{"formula": "N4Ta3W3", "sg": "#99", "case": "ε_[110] = -0.5%, uniaxial", "xc": "SCAN", "density of states within about 0.2 eV of the Fermi energy [states/eV per atom]": 0.263}
{"formula": "CdI2", "case": "sheet, +1% biaxial strain in its plane", "xc": "HSE06@PBE", "calculated band gap [eV]": 3.42}
{"formula": "CoFeNi", "sg": "#156", "xc": "PBE", "net magnetization [μ_B/atom]": 1.58, "measured": "Fe0.3333Co0.3333Ni0.3333 (alloy, Fm-3m): saturation moment per atom 1.7 μB (5 K, SQUID magnetometry)"}
{"formula": "titanium mononitride (TiN)", "case": "+1.5% equibiaxial strain in (001)", "xc": "PET-OMAD-S (machine-learned potential)", "remark": "without LO-TO splitting", "highest phonon wavenumber at q = 0 (without LO–TO splitting) [cm^-1]": 549}
{"formula": "stannous oxide (SnO)", "case": "2D slab", "xc": "HSE06", "calculated band gap [eV]": 3.99}
{"formula": "rock-salt hafnium monocarbide", "sg": "#225", "xc": "PBE", "density of states within about 0.2 eV of the Fermi energy [states/eV per atom]": 0.140, "Voigt–Reuss–Hill shear modulus [GPa]": 182.3, "isotropic Young's modulus in the Voigt–Reuss–Hill (VRH) scheme [GPa]": 436.6, "C11 [GPa]": 513.4, "C12 [GPa]": 104.1, "C44 [GPa]": 168.7, "measured": "shear modulus 179 GPa (rock salt), Young's modulus 414 GPa, C11 500 GPa, C12 114 GPa (B1 NaCl, 298 K), C44 180 GPa (B1 NaCl, 298 K)"}
{"formula": "SrCaZr2O6", "sg": "P4/mmm", "xc": "MACE-MPA-0+D3(BJ) (machine-learned potential)", "remark": "without LO-TO splitting", "highest phonon wavenumber at q = 0 (without LO–TO splitting) [cm^-1]": 819}
{"formula": "NiVAs2", "sg": "Pmn21", "xc": "WC", "net magnetization [μ_B/atom]": 0.21}
{"formula": "Mn3O9RbV", "sg": "#188", "xc": "PBE+U", "net magnetization [μ_B/atom]": 0.64}
{"formula": "Mg5Na2Sn3", "sg": "#139", "case": "(001) in-plane biaxial strain of +2.25%, no out-of-plane cell relaxation", "xc": "TPSS", "density of states within about 0.2 eV of the Fermi energy [states/eV per atom]": 0.312}
{"formula": "AlCuPtRh", "sg": "#216", "case": "at a pressure of 9 GPa", "xc": "r2SCAN", "density of states within about 0.2 eV of the Fermi energy [states/eV per atom]": 0.567, "mean Fermi velocity ⟨v_F⟩ [10⁵ m/s]": 4.621}
{"formula": "Hf3O10Zr2", "sg": "#139", "case": "+3% equibiaxial strain in (001)", "xc": "PBEsol", "average of the two in-plane principal stresses (tension taken as positive) [GPa]": 17.39}